Computed values

Zinc incorporated on the lithium sublattice (Zn_Li) in Sr3LiSbO6 (space group R-3c) (1 in 4) was studied in r²SCAN, where its calculated maximum bandgap in the neighbourhood of the Fermi energy equals 3.655 eV and its calculated E_gap (HOMO-LUMO) equals 0.000 eV. As measured, Zn2MgO3 (alloy, P63mc) has a band gap of 3.99 eV (film, optical transmission). Zn2MgO3 (space group Cm) was studied in PBEsol, where its calculated maximum bandgap in the neighbourhood of the Fermi energy equals 1.308 eV and its calculated E_gap (HOMO-LUMO) equals 1.308 eV. Within PBE+D3, a 2D form of Bi2Se3 is found to have an E_vac − E_CBM of 5.1 eV. Within PBEsol, a neutral antimony vacancy defect (Vac_Sb) (site 2 of 3) in MnLa2Sb4 (space group P-4m2) (28-atom cell) is found to have a density of electronic states g(E) within roughly 0.4 eV on either side of the Fermi level of 0.512 states/eV per atom, a net spin magnetization integrated over the cell of 0.004 Bohr magnetons and a maximum spin magnetic moment on a single atom of 3.304 Bohr magnetons. A (010)-oriented surface of AlGa2P3 (space group Imm2) (5.8 Å film) was studied in PBE, where its specific surface energy equals 0.8 J m⁻². The (111) surface of Li3As (space group Pm-3m) (6.8 Å film) was studied in LDA, where its E_vac − E_F equals 4.0 eV. Within r²SCAN, a neutral niobium vacancy defect (Vac_Nb) in Nb2CSn MAX phase (32-atom cell) is found to have a density of electronic states g(E) within roughly 0.4 eV on either side of the Fermi level of 0.489 states/eV per atom. Within r2SCAN+D3(BJ), a (0001)-oriented surface of hexagonal GeO2 (9.5 Å film) (remark: doubtful: it includes the strain energy of another functional's geometry) is found to have a specific surface energy of 1.0 J m⁻². Within PBE, RuGe (space group Pm-3m) is found to have an a-axis lattice constant of 3.035 angstrom, a volumetric mass density of 10.31 g/cm^3, a nearest-neighbor distance averaged over all atoms of 2.629 angstrom and a min. internuclear distance of 2.629 angstrom. Within HSE06@PBE, a (11-20)-oriented surface of LaLi3CSe (space group P3m1) (8.1 Å film) is found to have an E_vac − E_CBM of 1.8 eV. Within MACE-MPA-0 (machine-learned potential), CuPt-ordered GaAs0.5Sb0.5 (space group R3m) is found to have a mean atomic volume of 27 Å^3/atom. A (110)-oriented surface of Cd2Zr (space group I4/mmm) (4.4 Å film) was studied in PET-OMat-S (machine-learned potential), where its specific surface energy equals 1.0 J m⁻². Experiment gives WSSe (alloy, P63/mmc) an optical gap of 1.77 eV (1 layer, micro-photoluminescence peak). A sheet of WSSe (space group Cm) (2 layers) was studied in HSE06@PBE, where its calculated min. direct gap equals 2.196 eV. Within PBEsol, Ba3B6SnGeO16 (space group P1) is found to have a volumetric mass density of 4.669 g/cm^3, a nearest-neighbor distance averaged over all atoms of 1.608 angstrom, an a-axis lattice constant of 5.111 angstrom, a b of 7.700 angstrom, a c of 8.788 angstrom and an average distance from Ge to its 4 nearest neighbors of 1.772 angstrom. ordered Al0.5Ga0.5As (space group Cm) was studied in LDA, where its average distance from Ga to its 4 nearest neighbors equals 2.442 angstrom and its average distance from Al to its 4 nearest neighbors equals 2.437 angstrom. Within PBEsol, a (110)-oriented surface of rutile-type SiO2 (5.9 Å film) is found to have a nearest-neighbor distance averaged over all atoms of 1.701 angstrom, a film thickness (nucleus to nucleus) of 5.511 angstrom and a min. internuclear distance of 1.662 angstrom. In experiments on Al2O3 (hexagonal, R-3c), the formation enthalpy is -1675 kJ/mol (298.15 K). theta-Al2O3 was studied in SCAN (remark: doubtful: it includes the strain energy of another functional's geometry), where its enthalpy of formation equals -3.4 eV atom⁻¹. Measurements on AlLuO3 (Pnma) find a refractive index of 1.94 (single crystal, at 365 nm, Ce-activated). AlLuO3 (space group R-3c) was studied in PBEsol, where its mean electronic dielectric constant ε_∞ equals 4.111, its n_∞ (orientational average) equals 2.027 and its signed birefringence (n_ε − n_ω) equals -0.045. Within PBE, a (110)-oriented surface of TaHfC2 (space group P4/mmm) (9.0 Å film) (remark: doubtful: it includes the strain energy of another functional's geometry) is found to have a specific surface energy of 1.5 J m⁻². Experiment gives AlKF4 (P4/mbm) a volume of 13.04 Å³/atom (diffraction). AlKF4 (space group P4/mbm) was studied in PBEsol, where its mean atomic volume equals 13 Å^3/atom. Within r2SCAN+D3(BJ), a 2D form of ZrSSe (space group P3m1) (5 layers) is found to have a nearest-neighbor distance averaged over all atoms of 2.605 angstrom, a thickness between the outermost atoms of 27.13 angstrom and an average layer-to-layer distance of 6.031 angstrom. Within PBE, GaAl (space group Aem2) is found to have an a-axis lattice constant of 4.577 angstrom, a b of 4.473 angstrom, a c of 7.832 angstrom, a volumetric mass density of 4.007 g/cm^3, a nearest-neighbor distance averaged over all atoms of 2.535 angstrom and an average distance from Al to its 7 nearest neighbors of 2.717 angstrom. Within AM05, Al3N2P (space group P3m1) is found to have a density of electronic states g(E) within roughly 0.4 eV on either side of the Fermi level of 0.129 states/eV per atom, a modulus of rigidity (Hill average) of 58.32 GPa, a Young's modulus (Voigt–Reuss–Hill average) of 151.2 GPa, a c11 of 197.6 GPa, a c12 of 57.01 GPa and a c13 of 82.96 GPa. Within PBE, a (11-20)-oriented surface of AlIn2Sb2As (space group P3m1) (6.6 Å film) (remark: doubtful: it includes the strain energy of another functional's geometry) is found to have a specific surface energy of 0.5 J m⁻². A neutral Pb vacancy (site 1 of 2) in KNaLi6Pb2O8 (space group P1) (36-atom cell) was studied in r²SCAN, where its net spin magnetization integrated over the cell equals 4 Bohr magnetons and its maximum spin magnetic moment on a single atom equals 0.761 Bohr magnetons. A (10-10)-oriented surface of Ga3PAs2 (space group P6_3mc) (3.4 Å film) was studied in PBE, where its E_vac − E_CBM equals 3.4 eV. A sheet of PbSnS2 (space group P21/m) (3 layers) was studied in rev-vdW-DF2, where its nearest-neighbor distance averaged over all atoms equals 2.674 angstrom, its thickness between the outermost atoms equals 14.45 angstrom and its average layer-to-layer distance equals 5.780 angstrom. As measured, Ge2SSe (alloy, Pnma) has a band gap of 1.28 eV (optical absorption). Within HSE06@PBE, Ge2SSe (space group Pmc21) (remark: doubtful: the k-points may have missed a band edge, or a crossing of bands) is found to have a calculated band-gap energy of 1.6 eV. A neutral selenium vacancy defect (Vac_Se) (next to 3 Ti) in a sheet of SnTi3Se8 (36-atom cell) was studied in PBEsol, where its thickness between the outermost atoms equals 3.258 angstrom, its average nearest-neighbor outward relaxation at the defect site equals 0.473 angstrom and its maximum host-atom displacement equals 0.474 angstrom. Within PBE, VTaTi2O8 (space group P1) is found to have a volumetric mass density of 5.733 g/cm^3, a nearest-neighbor distance averaged over all atoms of 1.921 angstrom, an a-axis lattice constant of 4.680 angstrom, a b of 5.564 angstrom, a c of 5.574 angstrom and an average distance from V to its 6 nearest neighbors of 2.004 angstrom. Within PBE+D3(BJ), Sb2STe2 (space group R3m) is found to have an a-axis lattice constant of 4.143 angstrom and a c of 28.71 angstrom. Within r²SCAN, a neutral nitrogen vacancy defect (Vac_N) in ZrTiCN (space group P4/mmm) (32-atom cell) is found to have an average nearest-neighbor outward relaxation at the defect site of 0.132 angstrom and a maximum host-atom displacement of 0.169 angstrom.